Calculated properties

At the B3LYP level, In$_2$BN$_3$ [P3m1, #156] shows a computed direct band gap of 1.677 eV.
At the optB88-vdW level, HfTiCN [P4/mmm, #123] (+1.5% (001) biaxial strain) shows a mean atomic volume of 11.2 Å3/atom.
At the PBE+D3(BJ) level, PtSeTe [P3m1, #156] (P3m1 site ordering, fraction of unlike pairs = 75%) shows a formation energy per atom of -0.37 eV atom⁻¹.
At the DFT (PBEsol) level, BaSeO$_4$ [F$\bar{4}$3m, #216] shows a mean atomic volume of 18.1 Å3/atom. As measured, BaSeO4 (Pnma) has a volume of 15.65 Å³/atom (diffraction).
According to TASK, Mo$_2$SeTe$_3$ [P3m1, #156] (+0.5% (0001) biaxial strain) has a computed energy gap of 0.67 eV.
According to DFT (PBEsol), Ca2TiSnO6 [P4/mmm] (remark: doubtful) has a harmonic mean of the directional hole effective masses of 1.146 mₑ.
At the PET-OMat-S+D3(BJ) (machine-learned potential) level, Mg2ZnO3 [P-3m1] (+1.6% uniaxial strain along [0001]) shows a mean atomic volume of 9.6 Å3/atom.
According to DFT (PBE), Ti$_2$HfN$_3$ [P$\bar{3}$m1, #164] has a length of lattice vector a of 3.092 angstrom, a c lattice constant of 7.492 angstrom, a mass per unit volume of 8.464 g/cm^3 and an average distance from each atom to its closest neighbor of 2.166 angstrom.
At the DFT (PBEsol) level, Y2O2Te [I4/mmm] shows a mean atomic volume of 18.6 Å3/atom.
According to DFT (PBE), TiZrCa$_2$O$_6$ [Pmm2, #25] (remark: doubtful) has a CBM effective mass of 1.02 mₑ.
According to PBE+D4, B$_4$N$_3$As [Pmm2, #25] (remark: doubtful: it includes the strain energy of another functional's geometry) has a formation energy per atom of -0.23 eV atom⁻¹.
According to MACE-MPA-0 (machine-learned potential), B$_2$NP [R3m, #160] (remark: without LO-TO splitting) has a highest Γ-point phonon frequency of 767 cm^-1.